Simulation summary

r2SCAN+U+rVV10 run on monoclinic CrICl (Cm) finished: calculated Eg^dir = 1.57 eV
hybrid DFT (HSE06) run on hexagonal BN (P-62c) finished: calculated Eg^dir = 5.40 eV; vs measured: BN (hexagonal (h-BN), P63/mmc): smallest direct gap = 6.45 eV (film, doped, 300 K, photocurrent excitation spectroscopy)
hybrid DFT (HSE06) run on monoclinic Mg6Se5S (C2/m) finished: calculated Eg^dir = 2.88 eV, calculated band gap including spin-orbit coupling = 2.65 eV, density ρ = 3.98 g/cm³, decomposition energy ΔEd (compound minus competing phases) = 20 meV/atom
DFT (r2SCAN) run on tetragonal Lu5Si9N17 (P-42m) finished: calculated Eg^dir = 2.77 eV
hybrid DFT (HSE06) run on triclinic Na4BeGaGe4O12(OH) (P1) finished: calculated Eg^dir = 4.89 eV, calculated band gap including spin-orbit coupling = 4.89 eV
hybrid DFT (HSE06) run on trigonal ThTe2 (thorium telluride) (P-3m1) finished: calculated Eg^dir = 2.29 eV, calculated band gap including spin-orbit coupling = 1.81 eV
HSE06+D3 run on hexagonal HfSn3S8 (hafnium tin sulfide) (P63mc) finished: calculated Eg^dir = 1.36 eV, density ρ = 5.01 g/cm³, decomposition energy ΔEd (compound minus competing phases) = 50 meV/atom
r2SCANh run on cubic InAl3P4 (indium aluminum phosphide) (P-43m) finished: calculated Eg^dir = 2.52 eV, density ρ = 3.07 g/cm³, decomposition energy ΔEd (compound minus competing phases) = 12 meV/atom
hybrid DFT (HSE06) run on cubic Ca4Sb6O19 (I23) finished: calculated Eg^dir = 4.24 eV
hybrid DFT (HSE06) run on orthorhombic Be3SeS2 (Pmn21) finished: calculated Eg^dir = 3.03 eV, calculated band gap including spin-orbit coupling = 2.98 eV, density ρ = 3.10 g/cm³, decomposition energy ΔEd (compound minus competing phases) = 15 meV/atom
hybrid DFT (HSE06) run on orthorhombic SrSi4O9 (Ima2) finished: calculated Eg^dir = 6.48 eV
hybrid DFT (HSE06) run on orthorhombic KScGeO4 (Pnma) finished: calculated Eg^dir = 5.47 eV
hybrid DFT (HSE06) run on trigonal Tl2SnAs2O6 (P-3m1) finished: calculated Eg^dir = 3.44 eV
hybrid DFT (HSE06) run on orthorhombic ZrTaN3 (zirconium tantalum nitride) (Pnma) finished: calculated Eg^dir = 0.47 eV, calculated band gap including spin-orbit coupling = 0.49 eV, density ρ = 9.84 g/cm³, decomposition energy ΔEd (compound minus competing phases) = 57 meV/atom
DFT (r2SCAN) run on orthorhombic ZrSn3O8 (zirconium tin oxide) (P21212) finished: calculated Eg^dir = 3.07 eV
hybrid DFT (HSE06) run on trigonal BaBi2O6 (barium bismuth oxide) (P-31m) finished: calculated Eg^dir = 2.86 eV, calculated band gap including spin-orbit coupling = 2.85 eV; vs measured: optical gap = 1.93 eV (diffuse reflectance), band gap = 2.6 eV (powder, 295 K, diffuse reflectance)
hybrid DFT (HSE06) run on orthorhombic Hf2ZrN4 (hafnium zirconium nitride) (Cmcm) finished: calculated Eg^dir = 1.00 eV, calculated band gap including spin-orbit coupling = 0.74 eV
HSE06+D3 run on monoclinic In2P2Se3S5 (Cm) finished: calculated Eg^dir = 2.34 eV, calculated band gap including spin-orbit coupling = 2.10 eV, density ρ = 4.16 g/cm³, decomposition energy ΔEd (compound minus competing phases) = 28 meV/atom
HSEsol run on tetragonal Zn2AuGaTe4 (zinc gold gallium telluride) (I-42m) finished: calculated Eg^dir = 1.28 eV, calculated band gap including spin-orbit coupling = 1.01 eV, density ρ = 6.62 g/cm³, decomposition energy ΔEd (compound minus competing phases) = 1 meV/atom
hybrid DFT (HSE06) run on orthorhombic LiMgCd3InO6 (Fdd2) finished: calculated Eg^dir = 2.36 eV, calculated band gap including spin-orbit coupling = 2.13 eV
hybrid DFT (HSE06) run on orthorhombic Ba2ZnO3 (barium zinc oxide) (Imm2) finished: calculated Eg^dir = 2.89 eV
hybrid DFT (HSE06) run on monoclinic Li4HfTiO6 (lithium hafnium titanium oxide) (C2/c) finished: calculated Eg^dir = 5.28 eV
hybrid DFT (HSE06) run on beta-GaAlO3 finished: calculated Eg^dir = 5.20 eV; vs measured: GaAlO3 (alloy, R-3c): band gap = 6.45 eV (film, XPS energy-loss onset)
hybrid DFT (HSE06) run on Sr2Ir3O8 (C2/m) finished: calculated Eg^dir = 1.51 eV